DFT results

At the DFT (r2SCAN) level, a (111)-oriented surface of ReNb$_{35}$N$_{18}$ in Cm shows a surface formation energy of 2.55 J m⁻². According to DFT (r2SCAN), a (10$\bar{1}$1)-oriented surface of SnPd$_{12}$Cu$_{3}$S$_{7}$ in R3m (remark: on the Pd2SnS side of (10−11), nearest to Pd) has a DFT-r2SCAN reaction barrier for H$_{2}$ dissociation starting from the free molecule and clean surface of 0.03 eV. According to DFT (r2SCAN), Hf$_{7}$Eu$_{2}$N$_{11}$ in C2/m has a formation energy of -1.84 eV/atom. According to r²SCAN+rVV10, Pt$_{33}$Te$_{31}$ in R3m (no spin) has a formation energy of -0.33 eV/atom. According to DFT (r2SCAN), a (30$\bar{2}$)-oriented surface of beta-niobium oxyphosphate in P2$_{1}$/c has a surface formation energy of 1.12 J m⁻². At the r²SCAN+rVV10 level, r-BN in R3m shows a calculated band gap of 4.61 eV. Experimentally, BN (R3m) has an optical gap of 5.95 eV (3-layer polytype, 8 K, micro-photoluminescence). At the DFT (r2SCAN) level, WSnNaRb$_{2}$Cs$_{2}$O$_{3}$F$_{9}$ in R3m shows a crystallographic density D$_{x}$ of 4.88 g cm⁻³, a signed distance to the hull of all other phases (positive above) of 9 meV atom⁻¹ and a cohesive energy E$_{c}$ of 4.52 eV/atom. According to HSEsol, Y$_{2}$BaTe$_{4}$ in Pnma has a calculated minimum vertical gap between the valence and conduction bands of 1.28 eV, a calculated E$_{g}$ (with SOC) of 1.04 eV, a crystallographic density D$_{x}$ of 5.68 g cm⁻³ and a signed distance to the hull of all other phases (positive above) of -40 meV atom⁻¹. According to r²SCAN+U, ZnFe$_{2}$Se$_{4}$O$_{16}$ in P$\bar{1}$ (remark: the magnetic order is undecided) has a maximum local magnetic moment of 4.04 μ_B, a magnetic polarization J of 0.00 T and a magnetic energy difference ΔE = E$_{other}$ − E$_{FM}$ (lowest-energy other order) of -2 meV per magnetic atom. At the r²SCAN+rVV10 level, gallium arsenate (GaAsO$_{4}$) in P2$_{1}$/c shows a bulk modulus B$_{0}$ of 106 GPa. According to r²SCAN+rVV10, WMg$_{2}$Sr$_{4}$TeO$_{12}$ in P$\bar{1}$ has a crystallographic density D$_{x}$ of 6.11 g cm⁻³, a signed distance to the hull of all other phases (positive above) of -1 meV atom⁻¹ and a cohesive energy E$_{c}$ of 5.67 eV/atom. According to the study of a defect (r²SCAN+rVV10, against HSE06's band edges), a germanium substitutional on arsenic (Ge$_\text{As}$) in Al$_{7}$LiAs$_{6}$Se$_{2}$ in Pmc2$_{1}$ has a defect formation energy (DFE) with E$_{F}$ at the center of the band gap, under defect-favoring growth conditions of 0.30 eV. At the the study of a defect (r²SCAN, against HSE06's band edges, with one trapped carrier's self-interaction removed) level, a nitrogen substitutional on oxygen (N$_\text{O}$) in V$_{2}$CaCs$_{6}$O$_{8}$Te in P$\bar{3}$m1 shows a defect formation energy (DFE) with E$_{F}$ at the center of the band gap, under defect-favoring growth conditions of 1.31 eV. At the hybrid DFT (HSE06) level, Mg3Al2Si3N8 in P21 shows a calculated minimum vertical gap between the valence and conduction bands of 4.80 eV. At the hybrid DFT (HSE06) level, LuLaSiO$_{5}$ in P2$_{1}$/c shows a calculated minimum vertical gap between the valence and conduction bands of 6.29 eV. At the DFT (r2SCAN) level, dinickel boride (Ni$_{2}$B) in Cmce shows a net magnetization of 0.00 μB/atom. At the a learned potential, on slabs that it relaxed and DFT didn't level, CsPtCuC4 in Cmme shows a mean surface energy γ of the equilibrium morphology (slabs relaxed by ML force field, not by DFT) of 0.55 J m⁻², a fractional contribution of the dominant facet family to the Wulff surface area, using MLFF-relaxed rather than DFT-relaxed slabs of 77 %, a flatness of the equilibrium crystal shape from slabs relaxed with a machine-learning potential rather than DFT of 6.99, an elongation of the Wulff polyhedron based on surface slabs relaxed by a machine-learned force field instead of DFT of 1.02 and a Wulff shape sphericity (MLIP-relaxed slabs, no DFT relaxation) of 0.54. According to DFT (r2SCAN), trigonal Ba<sub>7</sub>ThTa<sub>15</sub>MoO<sub>48</sub> in P3 has a modulus of elasticity in shear of 39 GPa and a Young's modulus of elasticity of 101 GPa. According to DFT (r2SCAN), the (110) surface of MgNiPdIn in F-43m (no spin) has a surface formation energy of 1.16 J m⁻². According to DFT (PBEsol), AlZr$_{2}$N MAX phase (compare: mixture) has a volume calculated with the PBEsol functional of 16.08 A^3/atom and an E$_{form}$ at the PBEsol level of -1.204 eV/atom. According to DFT (r2SCAN), a (100)-oriented surface of SnPtZr in F$\bar{4}$3m has a surface formation energy of 1.94 J m⁻². At the the study of a defect (r²SCAN+rVV10, against HSE06's band edges) level, interstitial H in TlYTeSe in R3m shows a defect formation energy (DFE) with E$_{F}$ at the center of the band gap, under defect-favoring growth conditions of 1.06 eV. According to r²SCAN+rVV10, TaSnS$_{3}$ in P1 has a volume per atom of 22.6 A^3/atom. According to r²SCAN+rVV10, a (201)-oriented surface of SF$_{8}$ in C2/c has a surface formation energy of 0.10 J m⁻². At the a fit to the RPA's screening (on r²SCAN's bands) level, delafossite copper gallium oxide shows a screening parameter μ of 1.41 Å⁻¹. According to r²SCAN+rVV10, magnesium orthosilicate (Mg$_{2}$SiO$_{4}$) in Fd$\bar{3}$m has a crystallographic density D$_{x}$ of 3.59 g cm⁻³, a signed distance to the hull of all other phases (positive above) of 45 meV atom⁻¹ and a cohesive energy E$_{c}$ of 5.92 eV/atom. Experimentally, Mg2SiO4 (Fd-3m) has a density of 3.56 g/cm³ (spinel, 298 K). According to DFT (r2SCAN), a (310)-oriented surface of Mo$_{6}$Mg$_{5}$O$_{15}$ in I$\bar{4}$m2 has a surface formation energy of 1.26 J m⁻². According to r²SCAN+rVV10, Be2GeSiAs4 in I-4 has a bulk modulus B$_{0}$ of 82 GPa. At the r²SCAN+rVV10 level, HfAgCsTe$_{2}$S in P2$_{1}$/m shows a formation energy of -1.14 eV/atom. At the DFT (r2SCAN) level, Pd5B2 in P-3m1 shows a formation energy of -0.12 eV/atom. In experiments on Pd5B2 (Mn5C2 type, C2/c), the formation enthalpy is -179.3 kJ/mol, or -0.2655 eV/atom. At the DFT (r2SCAN) level, TiZr$_{4}$C$_{5}$ in C2/m shows an elongation ratio of the Wulff shape of 1.01, a particle flatness (Wulff model) of 1, a proportion of the equilibrium particle surface occupied by the dominant facet type of 67 %, a weighted surface energy of the Wulff shape of 1.68 J m⁻², an energy of formation of a 5 nm nanocrystal of -0.756 eV/atom and a sphericity of the Wulff shape of 0.81. At the hybrid DFT (HSE06) level, MoHgTe$_{2}$ in P6$_{3}$/mmc shows a calculated band gap of 0.97 eV.